First-principles data

Compound, Symmetry, Case, Method, Result, experimental value
rhombohedral ZrSnGeSi3N8, R3m, [0001] axis strained uniaxially by -1.2%, r²SCAN, mean transverse strain 0.254 %, -
Zr6FeTe2, P-62m, -, r²SCAN, volume 21.2 Å³ per atom, -
rhombohedral In5Ga2PAs6, R3m, +0.75% isotropic strain within the (0001) plane, SevenNet-0 (machine-learned potential), volume 27.7 Å³ per atom, -
rhombohedral Li2Mn3F8, R-3m, -, LDA, largest spin moment on one atom 4.418 μB, -
tetragonal Ba4Zr3SnO12, P4/mmm, -1% isotropic strain within the (001) plane, rigid-ion Morse (force field), "energy relative to the unstrained cell 3.724 meV/atom; mean in-plane stress, positive in tension -4.188 GPa", -
GdCo2Pb9, P6/mmm, -, PBE+U, volume 28.5 Å³ per atom, -
wurtzite InP, P63mc, -, HSE06@PBE, calculated smallest direct gap 1.417 eV, "InP (P63mc): band gap 1.42 eV (nanostructure, 300 K, photoluminescence)"
YCoGe, Pnma, -, GGA-PBE, largest spin moment on one atom 0.000 μB, -